Q: What does PBEsol give for monoclinic La4Li4SiGe3 (C2)?
A: The volume is 23 Å^3/atom.

Q: What does HSE06 give for cubic Sn3Ga (Pm-3m)?
A: The volume is 25 Å^3/atom.

Q: What does PET-MAD-S 1.6 (machine-learned potential) give for monoclinic Cd6S2Se3Te (Pm) (-0.8% uniaxial deformation along [001])?
A: The volume is 29 Å^3/atom.

Task: estimate the rev-vdW-DF2 result for hexagonal TlGaSSe (P63mc) (+3.6% uniaxial deformation along [11-20]).
Answer: volume 27 Å^3/atom

Task: estimate the optB86b-vdW result for cubic Sr2TiOsO6 (Fm-3m).
Answer: volume 12 Å^3/atom

Q: What does PET-MAD-S 1.6 (machine-learned potential) give for monoclinic Ga3AlN3As (Pm)?
A: The volume is 13 Å^3/atom.

Task: estimate the PET-OMAD-S (machine-learned potential) result for monoclinic CoIrPt4Al8 (C2/m) (-2.4% equibiaxial strain in (010)).
Answer: volume 14 Å^3/atom

Task: estimate the LDA result for trigonal Pb2CdBr6 (P-31m).
Answer: volume 30 Å^3/atom

Task: estimate the revTPSS result for orthorhombic ScNiAl2 (Cmcm) (+3.6% uniaxial deformation along [100]).
Answer: volume 16 Å^3/atom

Task: estimate the AM05 result for tetragonal zinc tin trioxide (ZnSnO3) (I4/mcm).
Answer: volume 12 Å^3/atom

Task: estimate the PBEsol result for Pd2Pt4Ge3 (Amm2).
Answer: volume 15 Å^3/atom

Q: What does GFN1-xTB (tight binding) give for tetragonal ordered In0.5Al0.5P (P-4m2) (2 GPa)?
A: The volume is 23 Å^3/atom.

Task: estimate the mBEEF result for cubic antiperovskite Ba3SnO (+1.2% equibiaxial strain in (110)).
Answer: volume 33 Å^3/atom
Experiment gives unstrained Ba3SnO (Pm-3m) a volume of 32.34 Å³/atom (diffraction).

Q: What does r²SCAN+D3(BJ) give for trigonal ordered Hf0.2Ti0.8S2 (P-3m1)?
A: The volume is 20 Å^3/atom.

Task: estimate the PET-MAD-S 1.6 (machine-learned potential) result for cubic Sr2Au6In (Fm-3m).
Answer: volume 24 Å^3/atom

Q: What does PBEsol give for rhombohedral Ru3AlCo3 (R3m) (remark: not the ground state)?
A: The volume is 12 Å^3/atom.

Task: estimate the SCAN+rVV10 result for rhombohedral elemental sulfur (S) (R-3m) (1.5 GPa).
Answer: volume 20 Å^3/atom
Measurements on S (Fddd) at ambient pressure find a volume of 25.52 Å³/atom (diffraction).

Task: estimate the SG4 result for orthorhombic MoW2C (Cmcm).
Answer: volume 13 Å^3/atom

Q: What does r²SCAN+D3(BJ) give for monoclinic C6H4N2Se (P21/c) (3 GPa)?
A: The volume is 10 Å^3/atom.
In the lab, C6H4N2Se (P21/c) at ambient pressure shows a volume of 12.63 Å³/atom (291 K, diffraction).

Q: What does HSE06 give for rhombohedral Ti2BiAs (R-3m)?
A: The volume is 20 Å^3/atom.

Q: What does HSE12s give for NpS (Fm-3m) (remark: doubtful: the cells may be in different spin or electronic states, so their differences needn't come from the stated change)?
A: The volume is 21 Å^3/atom.

Task: estimate the PET-MAD-S 1.6 (machine-learned potential) result for tetragonal Zr2WAl2 (P4/mbm).
Answer: volume 18 Å^3/atom

Task: estimate the LDA result for cubic LiZrRhSi (F-43m).
Answer: volume 14 Å^3/atom

Task: estimate the PBEsol result for tetragonal Au3In (I4/mmm).
Answer: volume 18 Å^3/atom
Measurements on Au3In (Pmmn) find a volume of 17.98 Å³/atom (diffraction).

Task: estimate the r2SCAN result for Ga2Al3BAs6 (Cm) (+2.4% biaxial strain in the (010) plane).
Answer: volume 22 Å^3/atom

Q: What does r²SCAN+D3(BJ)-ATM give for tetragonal ScAuIn5 (P4/mmm) (-1% uniaxial deformation along [001])?
A: The volume is 23 Å^3/atom.

Task: estimate the r2SCAN result for ZnHfN2 (P3m1).
Answer: volume 12 Å^3/atom

Q: What does MACE-MPA-0 (machine-learned potential) give for Ba2IrZnSe6 (Fm-3m)?
A: The volume is 27 Å^3/atom.

Task: estimate the r²SCAN+rVV10 result for monoclinic ordered Zr0.5Ti0.5Se2 (P2/m).
Answer: volume 24 Å^3/atom
Experimentally, Zr0.5Ti0.5Se2 (P2/m) has a volume of 23.13 Å³/atom (diffraction).

Task: estimate the r²SCAN+SOC result for orthorhombic Sc2AlSi2 (Immm).
Answer: volume 17 Å^3/atom

Task: estimate the r2SCAN result for Pb3CdSSe3 (P4mm) (-0.5% biaxial strain in the (001) plane).
Answer: volume 27 Å^3/atom

Task: estimate the r2SCAN result for cubic UPt4Cu (F-43m).
Answer: volume 17 Å^3/atom